DFT results

Calculations on MgSc2Rh (P4mm) (at 6 GPa) with PBEsol+SOC yield a density of electronic states g(E) within roughly 0.2 eV on either side of the Fermi level of 1.377 states/eV per atom and a largest local spin magnetic moment μ<sub>spin</sub> of 0.000 Bohr magnetons.
Experiment gives Al2 Ga1 N3 (alloy, P63mc) a band gap of 4.87 eV (film, optical transmittance and reflectance). Calculations on trigonal Al2 Ga1 N3 (P3m1, #156) (biaxially strained by +1% in the (0001) plane) with r²SCAN yield a calculated energy gap of 3.5 eV.
With DD-r2SCANH, we obtain for orthorhombic Al3 As1 P2 (Imm2, #44) (pressure: 3 GPa) a calculated smallest direct gap of 2.444 eV.
Calculations on orthorhombic Al1 As1 B2 P2 (Imm2, #44) (pressure: 5 GPa) with HSE yield a d<sub>max</sub> from B to its first coordination shell of 2.058 Å and a relative change in volume ΔV/V<sub>0</sub> of -3.564 %.
Calculations on cubic Al1 Pt1 Ta1 (F-43m, #216) with r²SCAN yield a formation energy from the elements of -0.8 eV/atom.
Calculations on rhombohedral Au1 Rh1 S2 (R-3m, #166) with MACE-MPA-0 (machine-learned potential) yield a bulk modulus K of 80 GPa.
As measured, Bi2Te3 (R-3m) at ambient pressure has a volume of 33.95 Å³/atom (diffraction). With LDA, we obtain for rhombohedral Bi<sub>2</sub>Te<sub>3</sub> (pressure: 4.5 GPa) a mean atomic volume of 30 Å³ per atom.
With RS-DDH, we obtain for Pb3MgSe2Te2 (R3m) (on the lattice of Pb3CdSe2Te2) a calculated energy gap of 1.0 eV.
With SevenNet-0 (machine-learned potential), we obtain for triclinic Co7 Rh1 Ta4 (P-1, #2) a formation energy from the elements of -0.3 eV/atom.
Calculations on monoclinic Al3 Ga2 In1 N6 (Cm, #8) with r2SCAN+D3(BJ) yield a formation energy from the elements of -1.1 eV/atom.
Calculations on trigonal Ca1 Cu2 Ga2 Sc1 (P-3m1, #164) with HISS yield a bulk modulus K of 67 GPa.
With GAM, we obtain for trigonal Hg3 S1 Se2 (P3m1, #156) a softest optical mode frequency at q = 0 (negative if unstable) of 16.72 cm^-1.
With r²SCAN, we obtain for rhombohedral ordered Sc<sub>0.2</sub>Al<sub>0.4</sub>Ga<sub>0.4</sub>N (R3m, #160) a softest optical mode frequency at q = 0 (negative if unstable) of 78.77 cm^-1.
As measured, CaN6 (Fddd) has a formation enthalpy of 3.5 kcal/mol (298 K). With SG4, we obtain for CaN6 (Fddd) a formation energy from the elements of -0.2 eV/atom.
With GGA-PBEsol, we obtain for cubic BAs (uniaxial strain ε = -1% along [001]) a strain energy E<sub>s</sub> of 1.079 meV per atom and an axial stress under uniaxial loading (tensile positive) of -2.456 GPa.
Calculations on SrAgPd2Ga (I-4m2) with GGA-PBEsol yield an elastic constant C<sub>33</sub> of 126.2 GPa, an elastic constant C<sub>44</sub> of 18.28 GPa, an isotropically averaged Drude plasma energy of 4.111 eV, an intraband plasma energy for polarisation parallel to the basal plane of 4.716 eV, a ρ × λ (directional average) of 18.06 10⁻¹⁶ Ω m² and a ρ<sub>0λ</sub> within the basal plane of 14.14 10⁻¹⁶ Ω m².
Calculations on Mo2Ni (I4/mcm) with r²SCAN yield a density of electronic states g(E) within roughly 0.2 eV on either side of the Fermi level of 0.975 states/eV per atom.
With GGA-PBEsol, we obtain for tetragonal Ag2 Ga1 S4 Sc1 (I-4, #82) a directionally averaged hole effective mass (harmonic mean) of 2.086 m_0, a G<sub>H</sub> of 13.31 GPa, a VRH Young's modulus of 37.53 GPa, an elastic constant C<sub>11</sub> of 78.07 GPa and an elastic constant C<sub>12</sub> of 62.43 GPa.
Calculations on monoclinic ordered Cs<sub>0.2</sub>K<sub>0.4</sub>Na<sub>0.4</sub>H (C2/m, #12) with SOGGA (remark: doubtful: it includes the strain energy of another functional's geometry) yield a formation energy from the elements of -0.1 eV/atom.
With r²SCAN, we obtain for tetragonal Al1 Mg2 Sn1 (I4/mmm, #139) a formation energy from the elements of 0.0 eV/atom.
With Stillinger-Weber (force field), we obtain for monoclinic Hg1 Te3 Zn2 (C2, #5) (remark: doubtful) a mean atomic volume of 28 Å³ per atom.
Calculations on orthorhombic ordered HgS<sub>0.5</sub>Se<sub>0.25</sub>Te<sub>0.25</sub> (Amm2, #38) with Stillinger-Weber (force field) yield a mean atomic volume of 28 Å³ per atom.
Calculations on tetragonal Ca1 N2 Sn1 (P4/nmm, #129) with r²SCAN yield an effective mass of electrons of 0.21 m_0.
With evGW0@r2SCAN, we obtain for thortveitite (Sc<sub>2</sub>Si<sub>2</sub>O<sub>7</sub>) a calculated energy gap of 8.0 eV.